How well do first-principles methods describe C5H4O3 (P212121)?

Volume: calculated: r2SCAN+rVV10 9.69 Å³/atom | measured: 10.24 Å³/atom (100 K, diffraction)